Calculated properties

- Ta3NbS8 [C2/m]: PBE+D3(BJ) a-axis lattice constant 23.86 Å, length of lattice vector b 3.329 Å, cell parameter along the c axis 5.763 Å, β angle of the conventional unit cell 94.40 deg
- monoclinic NaNiO2: r²SCAN a-axis lattice constant 5.324 Å, length of lattice vector b 2.829 Å, cell parameter along the c axis 5.537 Å, ρ 4.843 g/cm^3, mean distance to the closest neighbouring atom 2.001 Å, β angle of the conventional unit cell 110.8 deg; vs observed: a = 5.321, b = 2.844, c = 5.582 Å (powder diffraction, on the paper's own axes), density = 4.72 g/cm³ (monoclinic low-temperature form)
- PtIn2 [Fm-3m]: GGA-PBE a-axis lattice constant 6.466 Å; vs observed: a = 6.366 Å (cubic)
- C, atomically thin sheet: GGA-PBE a-axis lattice constant 2.467 Å, distance between the outermost atomic planes 0.000 Å
- Hf3WC4 [R-3m]: GGA-PBE a-axis lattice constant 3.236 Å, cell parameter along the c axis 31.70 Å
- TiNbAlC [P-3m1], substitutional N on the C site (next to 6 Nb), 25% N-doped: r²SCAN a-axis lattice constant 3.055 Å, cell parameter along the c axis 13.92 Å, average distance from the impurity site to the 6 nearest atoms 2.194 Å, atomic volume change ΔΩ/Ω_0 -1.158 %
- CoNiGe2Si2 [R3m]: GGA-PBEsol a-axis lattice constant 3.873 Å, cell parameter along the c axis 18.99 Å, ρ 6.444 g/cm^3, mean distance to the closest neighbouring atom 2.352 Å, closest atom–atom distance 2.330 Å
- Al3B5N8 [Cm]: r²SCAN a-axis lattice constant 18.21 Å, length of lattice vector b 2.768 Å, cell parameter along the c axis 4.818 Å
- InGa2Al3N6 [P1], substitutional Pb on the Ga site (site 2 of 2), 1/4 substitution: GGA-PBE a-axis lattice constant 3.268 Å, length of lattice vector b 5.344 Å, cell parameter along the c axis 8.703 Å, average distance from the impurity site to the 4 nearest atoms 2.227 Å, atomic volume change ΔΩ/Ω_0 5.208 %
- 2H-SiC, substitutional In on the Si site, 1/18 substitution: r²SCAN a-axis lattice constant 3.099 Å, cell parameter along the c axis 5.108 Å, average distance from the impurity site to the 4 nearest atoms 2.140 Å, atomic volume change ΔΩ/Ω_0 2.847 %
- HfTiS2Se2 [Pm]: PBE+D3(BJ) a-axis lattice constant 5.837 Å, length of lattice vector b 3.552 Å, cell parameter along the c axis 6.149 Å, ρ 5.841 g/cm^3, mean distance to the closest neighbouring atom 2.494 Å, β angle of the conventional unit cell 90.67 deg
- NaScSTe [R3m]: GGA-PBE a-axis lattice constant 3.975 Å, cell parameter along the c axis 21.45 Å, ρ 3.863 g/cm^3, mean distance to the closest neighbouring atom 2.781 Å, closest atom–atom distance 2.644 Å